Simulation summary

trigonal GaInNAs (11-20) surface [P3m1, trigonal], 3.8-Å-thick slab / DFT (LDA) / ionization potential: 5.50 eV
Bi2Sb2SeTe5 [Cm], (010) surface, 8.6 Å film / DFT (r2SCAN) / ionization potential: 4.94 eV
tungstenite (tungsten disulfide) [P63/mmc, hexagonal], atomically thin sheet, 3 ML / rev-vdW-DF2 / ionization potential: 5.43 eV [experimental value: WS2 (R3m): ionisation energy = 5.74 eV (film, 1 layer)]
wurtzite zinc oxide (10-10) surface [P63mc, hexagonal], 8.4-Å-thick slab / HSE06@PBE / ionization potential: 7.34 eV [experimental value: ionisation energy = 8 eV ((10-10) face)]
ZrO2 [Pca21], (010) surface, 10.1 Å film / DFT-PBEsol / ionization potential: 7.08 eV
β-tin nitride (0001) surface [P63/m, hexagonal], 8.6-Å-thick slab / DFT-PBEsol / ionization potential: 5.79 eV [experimental value: Sn3N4 (Fd-3m): ionisation energy = 5.9 eV (film)]
monoclinic AlGaO3 (100) surface [C2/m, monoclinic], 5.9-Å-thick slab / HSE06@PBE / ionization potential: 8.55 eV
trigonal ordered Cd0.5Zn0.5S0.5Se0.5 (11-20) surface [P3m1, trigonal], 8.1-Å-thick slab / LAK / ionization potential: 6.35 eV